Computed values

| crystal | symmetry | method | average volume per atom [A^3/atom] | observed |
|---|---|---|---|---|
| cadmium antimonide (CdSb2) | P-3m1 | GGA-PBEsol | 27.1 | - |
| AuCoS2 | R-3m | GGA-PBEsol | 16.4 | - |
| Pt2AuZn3 | P4/mmm | GGA-PBEsol | 14.4 | - |
| HfZn3Al3 | R-3m | r²SCAN+SOC | 17.9 | - |
| ordered LaGa0.5Al0.5Si2 | Amm2 | GGA-PBEsol | 19.7 | - |
| potassium copper phosphide (K4CuP2) | R-3m | MACE-MPA-0 (machine-learned potential) | 34.0 | - |
| ScAsO3 | R3m | HSE06 | 14.6 | - |
| hafnium titanium germanide (Hf2TiGe2) | P4/mbm | HSE06 | 17.9 | - |
| MgIn2Y3Zn3 intermetallic | Amm2 | GGA-PBEsol | 21.5 | - |
| YbB12 (ytterbium dodecaboride) | Fm-3m | MACE-MPA-0 (machine-learned potential) | 8.0 | volume = 7.98 Å³/atom (88 K, diffraction) |
| ordered Cd0.6Zn0.4Se0.2Te0.8 | I-4m2 | Stillinger-Weber (force field) | 30.4 | - |
| ScZrZn2 intermetallic | P4/mmm | BLYP | 19.2 | - |
| Sc4AgIn2Ga | R-3m | PET-OMAD-S (machine-learned potential) | 20.2 | - |
| titanium tin platinum selenide (TiSnPtSe6) | P312 | vdW-DF2 | 27.2 | - |
| NaCuCd4In2S8 | Amm2 | SevenNet-l3i5 (machine-learned potential) | 25.2 | - |
| CoPd2 intermetallic | C2/m | GGA-PBEsol | 13.4 | - |